Calculated properties

We ran r2SCAN on the point defect $\mathrm{N_{i}}$ in Ti$_{3}$W$_{2}$Si$_{3}$ (P6$_{3}$/mcm, #193) and found that its binding energy of a single interstitial N atom is 4.01 eV, its change in cell volume induced by one extra nitrogen atom is -1.8 Å³ and its ΔM$_{tot}$ of the cell on adding one N atom is 0.00 μ_B.

We ran LAK on LaBiO3 (C2/m) and found that its volume is 19.2 A^3/atom.

When CaCdHf$_{2}$O$_{6}$ (R$\bar{3}$, #148) is calculated with r2SCAN, the volume is 13.3 A^3/atom.

We ran HSE06 on AgHfF7 (P21) and found that its enthalpy of formation is -2.51 eV/atom.

When Ta$_{2}$Ga$_{3}$Ge (Amm2, #38) is calculated with r2SCAN, the volume is 16.1 A^3/atom.

When α-MnAs (P63/mmc) is calculated with r2SCAN+rVV10, the volume is 17.1 A^3/atom. In experiments on MnAs (Pnma), the volume is 16.73 Å³/atom (diffraction).

When a ScTa$_{4}$C$_{4}$(0 0 1) slab (I4/m, #87) is calculated with the study of adsorption in HSE06+D4 (starting from r2SCAN's structures), the E$_{ads}$(O) from HSE06+D4 is -2.03 eV.

We ran r2SCAN+rVV10 on Li$_{4}$Cd$_{2}$Sn$_{2}$SeS$_{7}$ (P1, #1) and found that its enthalpy of formation is -0.96 eV/atom.